Calculated properties

Within HSE06, ordered Mg₀.₈Zn₀.₂S [R3m] is found to have a calculated minimum direct band gap of 3.859 eV. Within r2SCAN, SrCdSbH [P3m1] (same cell size and shape as SrZnSbH) is found to have a nearest-neighbor distance averaged over all atoms of 2.250 angstrom and a mean radius of the first coordination shell around the cadmium site of 1.863 angstrom. Within r2SCAN, Mg₄Al [Immm] is found to have a lowest zone-centre optic mode frequency (negative when imaginary) of 99.10 cm⁻¹. HfPtS₄ [P-3m1] was studied in r²SCAN+D3(BJ), where its calculated minimum direct band gap equals 1.596 eV. Within r²SCAN+rVV10, Ba₅Sb₃P [Cmc2₁] is found to have a formation enthalpy of -1.27 eV per atom. Within r2SCAN, PdAl2 [Fm-3m] is found to have a formation enthalpy of -0.64 eV per atom. ThTeF2 [Pmmn] (-0.8% uniaxial strain along [001]) was studied in HSE06, where its calculated bandgap equals 2.13 eV. As measured, Ge0.25Sn0.75S (Pnma) has a band gap of 1.27 eV (nanostructure, diffuse reflectance). Within DD-r²SCANH, Sn3GeS4 [Pm] is found to have a calculated bandgap of 1.23 eV. chalcopyrite ZnSnP2 [I-42d] was studied in PBEsol, where its cell volume per atom equals 22.3 Å3/atom. Within PET-OMAD-S (machine-learned potential), GaAl₅P₆ [Pmm2] is found to have a Hill shear modulus of 42.94 GPa, a Hill-averaged Young's modulus of 109.7 GPa, a VRH Poisson's ratio of 0.277, a HV (empirical estimate) of 6.484 GPa, a polycrystalline longitudinal sound velocity of 7.255 km s⁻¹ and an isotropic aggregate VS of 4.027 km s⁻¹. SnSi3 [Cmcm] was studied in PET-OMAD-S (machine-learned potential), where its cell volume per atom equals 23.1 Å3/atom. In2Ga2BNP4 [Cm] was studied in PET-OMAD-S (machine-learned potential), where its K0 equals 90 GPa. HfTi₂Al₄ [I4/mmm] was studied in PBEsol, where its lowest zone-centre optic mode frequency (negative when imaginary) equals 99.47 cm⁻¹, its ab-plane electron-phonon resistivity at 300 K equals 42.57 micro-ohm cm, its ρph(300 K) along c equals 20.90 micro-ohm cm, its electron-phonon coupling constant λ equals 0.382 and its average distance an electron travels between collisions at 300 K equals 4.392 nm. Mg₄Nb₂Pd₃Au₃ [I4/mmm] was studied in PET-OMat-S (machine-learned potential), where its K0 equals 109 GPa. Within HSE06, NaCaCdInBr₆ [R3] is found to have a formation enthalpy of -1.47 eV per atom. MgSnF₆ (magnesium hexafluorostannate) [R-3] was studied in HISS, where its calculated bandgap equals 9.10 eV. Ta₅Co [P2/m] was studied in r2SCAN, where its DOS near EF (about ±0.4 eV) equals 0.729 states/eV per atom, its spin polarisation near the Fermi level equals -2.03 %, its Γ-point frequency of the computational cell's topmost phonon branch equals 203.2 cm⁻¹ and its maximum local spin moment equals 1.432 Bohr magnetons. Mo2TaVC2 [Cm] was studied in PBEsol, where its room-temperature resistivity equals 27.0 micro-ohm cm. Within vdW-DF, Ti₆IrBi [Pm-3] ((001)-plane biaxial strain: +1.5%) is found to have a DOS near EF (about ±0.2 eV) of 1.162 states/eV per atom. LaAu₂Zn₂B [P4/mmm] was studied in MACE-MPA-0 (machine-learned potential), where its K0 equals 95 GPa. When TiMn2 (P63/mmc) is measured, the volume is 13.38 Å³/atom (diffraction). TiMn₂ [I4/mmm] was studied in r2SCAN, where its cell volume per atom equals 12.1 Å3/atom. ZrTi3C2 [Pm] was studied in HSE06, where its formation enthalpy equals -0.74 eV per atom. I4BrCl [C2] was studied in optB86b-vdW, where its hole eff. mass (directional harmonic avg.) equals 0.691 m0. Within HSE06, ScNi₄Ga [Cmmm] (remark: without LO-TO splitting) is found to have a highest phonon wavenumber at q = 0 (without LO–TO splitting) of 359 cm⁻¹. Within LDA, AuF (gold(I) fluoride) [I4/mmm] is found to have a lowest zone-centre optic mode frequency (negative when imaginary) of -31.20 cm⁻¹. Experiment gives Zn3V2O8 (Cmce) a band gap of 2.96 eV (powder, UV-vis absorption edge with integrating sphere). Zn₃V₂O₈ (zinc orthovanadate) [P-1] was studied in AM05, where its calculated bandgap equals 2.44 eV. VGa [Cmcm] was studied in CHGNet 0.3.0 (machine-learned potential) (remark: without LO-TO splitting), where its highest phonon wavenumber at q = 0 (without LO–TO splitting) equals 231 cm⁻¹. ordered Mo₀.₅W₀.₅N [P-6m2] was studied in r2SCAN, where its formation enthalpy equals 0.00 eV per atom. Within r2SCAN, SrNiH₆ [R-3m] is found to have a formation enthalpy of -0.33 eV per atom. Within r²SCAN0, Mg3HgSe4 [P-43m] (+0.8% biaxial strain in the (111) plane) is found to have a calculated minimum direct band gap of 3.092 eV. Within r2SCAN, VTaCN [P31m] is found to have an ab-plane electron-phonon resistivity at 300 K of 71.18 micro-ohm cm, a ρph(300 K) along c of 116.3 micro-ohm cm, an electron-phonon coupling constant λ of 0.634 and an average distance an electron travels between collisions at 300 K of 3.007 nm. Within optB88-vdW, Ga2Si2O7 [C2/m] is found to have a hole eff. mass (directional harmonic avg.) of 1.605 m0.